{"formula": "ordered RbO2I0.25Cl0.75", "sg": "Imm2", "case": "-1% uniaxial strain along [010]", "xc": "HSE06", "calculated band gap [eV]": 3.10}
{"formula": "Hf1 O6 S2", "sg": "P-3m1", "xc": "DD-RSH-CAM", "calculated band gap [eV]": 7.23}
{"formula": "cubic Laves phase CaIr2", "xc": "PBEsol", "calculated band gap [eV]": 0.00, "expt.": "band gap 0 eV (a metal, no gap)"}
{"formula": "S2 Si1", "sg": "P6_322", "xc": "r²SCAN", "calculated band gap [eV]": 1.80}